| formula | space group | system | functional | remark | result | measured |
|---|---|---|---|---|---|---|
| beta′-molybdenum(VI) oxide | - | substitutional Ag on the Mo site (Ag_Mo) (site 1 of 2), substitution level 1/8 | HSE06 hybrid DFT | doubtful: the cell isn't fully relaxed | calculated largest eigenvalue gap in the neighborhood of the Fermi level 1.780 eV; calculated occupied-unoccupied gap 1.780 eV; total spin magnetic moment of the cell 3 Bohr magnetons; largest atomic spin magnetic moment 1.653 Bohr magnetons | undoped MoO3 (orthorhombic alpha-MoO3, Pnma): band gap = 3.2 eV |
| BaGaSbF | P4/nmm | neutral N interstitial, 32-atom cell | GAM | doubtful | density of states within about 0.4 eV of the Fermi energy 0.177 states/eV per atom | - |
| Al3 Cu3 Pt1 | R3m | neutral missing Al atom (v_Al) (next to 6 Al and 6 Cu), 28-site supercell | vdW-DF2 | - | density of states within about 0.4 eV of the Fermi energy 0.372 states/eV per atom | - |
| Cu4 Ge2 Mn3 | P-62m | (10-10) surface, 6.0 Å thick layer | PBEsol+DMFT | - | calculated band gap 0.00 eV | - |
| F1 Ir1 S1 | P3m1 | 2D sheet, 1 ML | DFT-LDA | doubtful | IP 5.71 eV | - |
| Br4 Cs2 I2 Sn1 | I4/mmm | (100) surface, 4.0 Å thick layer | GAM | - | IP 5.99 eV | - |
| CsNaPtAs2 | Cmcm | (100) surface, 10.2 Å film | AM05 | - | calculated minimum direct band gap 0.502 eV | - |
| Ta1 Ti2 Zn6 | P6/mmm | (10-10) surface, 12.6 Å thick layer | optPBE-vdW | - | density of states within about 0.2 eV of the Fermi energy 0.984 states/eV per atom | - |
| CdIn2O4 (cadmium indate) | I41/amd | substitutional Ni on the Cd site (Ni_Cd), substitution level 1/4 | r2SCAN meta-GGA | doubtful: the run may have ended in a false, metastable or unconverged electronic or spin state | total spin magnetic moment of the cell 2.074 Bohr magnetons; largest atomic spin magnetic moment 1.683 Bohr magnetons | - |
| Al5 Cu2 | R-3m | neutral Al-on-Cu antisite (Al_Cu), 49-site supercell | HSE06 hybrid DFT | - | density of states within about 0.4 eV of the Fermi energy 0.289 states/eV per atom | - |
| Au2 Ca3 Sb4 Zn2 | P-3m1 | - | DFT (PBEsol) | - | density of states within about 0.4 eV of the Fermi energy 0.145 states/eV per atom | - |
| Hg3 S4 Sn1 | I-42m | (100) surface, 6.0 Å thick layer | r2SCAN+SOC | doubtful: it includes the strain energy of another functional's geometry | surface energy σ 0.16 J/m^2 | - |
| Zr4GaN3 | P63/mmc | neutral Zr vacancy (3-fold site), 48-atom cell | r2SCAN+rVV10 | - | density of states within about 0.4 eV of the Fermi energy 0.300 states/eV per atom | - |
| As2 Be1 Ge1 | I-42d | - | DFT-LDA | - | harmonic mean of the directional hole effective masses 0.162 m0 | - |
| Sb3 Se1 Zr5 | P63/mcm | neutral missing Sb atom (v_Sb), 36-site supercell | HSE06 hybrid DFT | - | density of states within about 0.4 eV of the Fermi energy 0.479 states/eV per atom | - |
| MgTiN2 | R-3m | (11-20) surface, 4.5 Å film | r2SCAN meta-GGA | - | conduction band minimum below the vacuum level 3.71 eV | - |
| A15 triniobium tin | - | - | r2SCAN+rVV10 | - | density of states within about 0.4 eV of the Fermi energy 1.116 states/eV per atom | - |
| Mg2 Ni1 O3 | P-3m1 | - | HISS | - | total magnetic moment per atom 0.33 μB per atom | - |
| In2Al3P5 | R3m | (11-20) surface, 6.0 Å film | r2SCAN meta-GGA | doubtful: it includes the strain energy of another functional's geometry | surface energy σ 0.91 J/m^2 | - |
| L21 FeCo2Ge | - | substitutional In on the Fe site (In_Fe), substitution level 1/8 | PBEsol+DMFT | - | maximum long-time d-shell magnetic moment in the paramagnetic phase 2.576 Bohr magnetons; max. instantaneous d moment 2.761 Bohr magnetons | - |
| Se2 Sn1 Zn1 | P63mc | neutral missing Se atom (v_Se) (next to 3 Sn), 32-site supercell | RS-DDH | - | calculated largest eigenvalue gap in the neighborhood of the Fermi level 1.319 eV; calculated occupied-unoccupied gap 1.319 eV | - |
| Ag1 In3 Pt2 Y3 | P-62m | (10-10) surface, 20.0 Å thick layer | WC | - | electron work function 3.49 eV | - |
| Ni1 Rh3 Zn4 | P4/mmm | substitutional Ga on the Zn site (Ga_Zn) (14-fold site), x_Ga = 25% | DFT-LDA | - | density of states within about 0.4 eV of the Fermi energy 0.478 states/eV per atom | - |
| ordered Ga0.6Al0.4P0.6Sb0.4 | R3m | - | vdW-DF3-opt2 | - | density of states within about 0.4 eV of the Fermi energy 0.049 states/eV per atom | - |